First-principles data

At the PBEsol level, Ni₅Sn in Cmmm, no. 65 (+2% biaxial strain in the (001) plane) shows a volume per atom of 11.9 Å^3/atom.

According to r2SCAN, ScTa5 in C2/m has a volume per atom of 18.9 Å^3/atom.

According to r2SCAN, CaPdPO₆ in P312, no. 149 has a volume per atom of 11.4 Å^3/atom.

According to SevenNet-0 (machine-learned potential), C15 ZrFe₂ in Fd3̄m, no. 227 (-1.5% biaxial strain in the (001) plane) has a volume per atom of 14.4 Å^3/atom. Experiment gives unstrained ZrFe2 (Fd-3m) a volume of 14.83 Å³/atom (diffraction).

At the r2SCAN level, Hf₃Fe₄In in R3̄m, no. 166 shows a volume per atom of 15.0 Å^3/atom.

At the r2SCAN level, Ti₃NbC₂N₂ in R3̄m, no. 166 (at 12 GPa) shows a volume per atom of 9.8 Å^3/atom.

According to LDA, NbCu2Co in P4/mmm has a volume per atom of 12.3 Å^3/atom.

At the BEEF-vdW level, YSc₄Ir₅ in P4/mmm, no. 123 (+1.6% biaxial strain in the (001) plane) shows a volume per atom of 17.9 Å^3/atom.

At the MACE-MPA-0 (machine-learned potential) level, CoPd2PtTe6 in R-3 shows a volume per atom of 23.7 Å^3/atom.

According to HSE06+D3, C₆H₄F₄Br₂P₂ in P1̄, no. 2 (at 1.5 GPa) has a volume per atom of 14.2 Å^3/atom.

At the vdW-DF2 level, Cd₃STe₂ in Imm2, no. 44 shows a volume per atom of 35.3 Å^3/atom.

At the PBEsol level, Au₉InSn₂ in P4/mmm, no. 123 shows a volume per atom of 18.4 Å^3/atom.